At the GGA-PBEsol level, SrIr2In2 in I4/mmm shows a cell volume per atom of 22.0 Å³ per atom. According to PET-OMAD-S (machine-learned potential), Ga2PAs in P2_1/m, monoclinic has a cell volume per atom of 21.6 Å³ per atom. At the r²SCAN level, Rb2HgGeSe4 in I-42m, tetragonal shows a cell volume per atom of 30.2 Å³ per atom. According to r²SCAN, the copper lead telluride Cu2PbTe3 in Cm, monoclinic has a cell volume per atom of 29.8 Å³ per atom. According to r²SCAN, Pu2Ni2Sn in P4/mbm (remark: not the ground state) has a cell volume per atom of 20.1 Å³ per atom. According to PET-OMat-S (machine-learned potential), CaPd4In2 intermetallic in I4/mcm, tetragonal has a cell volume per atom of 20.3 Å³ per atom. According to r²SCAN, ZrCr5MoP4 in Amm2 (remark: doubtful: it relaxed to a cell whose proportions differ from the given one's by over 8%) has a cell volume per atom of 13.5 Å³ per atom. According to GGA-PBEsol, Zn4SeTe2S in Cm has a cell volume per atom of 24.2 Å³ per atom. At the vdW-DF2 level, Sc10Ag8TlCd intermetallic in I4/mmm, tetragonal shows a cell volume per atom of 22.1 Å³ per atom. According to r²SCAN, the scandium vanadium oxide ScVO3 in R3c, rhombohedral has a cell volume per atom of 10.9 Å³ per atom. At the MACE-MPA-0 (machine-learned potential) level, the hafnium zirconium oxide Hf3ZrO in Pm-3m, cubic shows a cell volume per atom of 18.0 Å³ per atom. At the r²SCAN+D3(BJ) level, Sc7BiO4S8 in I4mm, tetragonal shows a cell volume per atom of 17.6 Å³ per atom. At the HSE level, the barium lead sulfide BaPb4S5 in Immm, orthorhombic shows a cell volume per atom of 27.8 Å³ per atom. At the r²SCAN level, the lanthanum palladium silicide LaPdSi in P6_3/mmc, hexagonal shows a cell volume per atom of 22.6 Å³ per atom. At the r²SCAN level, PbTe2 in Pa-3 shows a cell volume per atom of 38.7 Å³ per atom. In the lab, Ni2SiO4 (Fd-3m) shows a volume of 9.30 Å³/atom (296 K, diffraction). At the r²SCAN level, Ni2SiO4 in Fd-3m shows a cell volume per atom of 9.3 Å³ per atom. According to r²SCAN, CsKC2 in Pnma has a cell volume per atom of 27.2 Å³ per atom. According to PET-OMat-S (machine-learned potential), Pt3NiAl5 in P3m1 has a cell volume per atom of 17.1 Å³ per atom. At the GGA-PBEsol level, BaCaSn intermetallic in Pnma, orthorhombic shows a cell volume per atom of 36.6 Å³ per atom. At the r²SCAN+D3(BJ) level, Cd3Hg2S2Te3 in R3m, rhombohedral shows a cell volume per atom of 30.7 Å³ per atom. According to GGA-PBEsol, FeCo4Ni3 in R3m has a cell volume per atom of 10.5 Å³ per atom. At the EAM (force field) level, Au5Ag in Cmmm shows a cell volume per atom of 16.9 Å³ per atom. At the PET-OMat-S (machine-learned potential) level, K2TiBrCl5 in I4mm, tetragonal shows a cell volume per atom of 29.1 Å³ per atom. At the r²SCAN level, TaNb8 intermetallic in I4/mmm, tetragonal shows a cell volume per atom of 18.0 Å³ per atom. According to r²SCAN, MgHf2In3 intermetallic in P4/mmm, tetragonal has a cell volume per atom of 21.6 Å³ per atom. At the GGA-PBEsol level, the calcium gallium germanide Ca3Ga2Ge4 in C2/m, monoclinic shows a cell volume per atom of 21.6 Å³ per atom. According to HSE, MnIr4 intermetallic in I4/m, tetragonal (remark: not the ground state) has a cell volume per atom of 14.1 Å³ per atom. Experimentally, Ni (Fm-3m) has a volume of 10.94 Å³/atom (293 K, diffraction). At the MEAM (force field) level, Ni shows a cell volume per atom of 10.9 Å³ per atom. According to EAM (force field), TaPd2Au in Fmmm has a cell volume per atom of 16.3 Å³ per atom. According to PET-MAD-S 1.6 (machine-learned potential), the yttrium palladium silicide YPd2Si in P6_3/mmc, hexagonal has a cell volume per atom of 18.0 Å³ per atom. At the r²SCAN+D3(BJ) level, CaPd2Sn intermetallic in Pmmn, orthorhombic shows a cell volume per atom of 20.5 Å³ per atom. At the HSE level, the lanthanum cobalt manganese oxide La2CoMnO6 in P2_1/c, monoclinic shows a cell volume per atom of 11.8 Å³ per atom.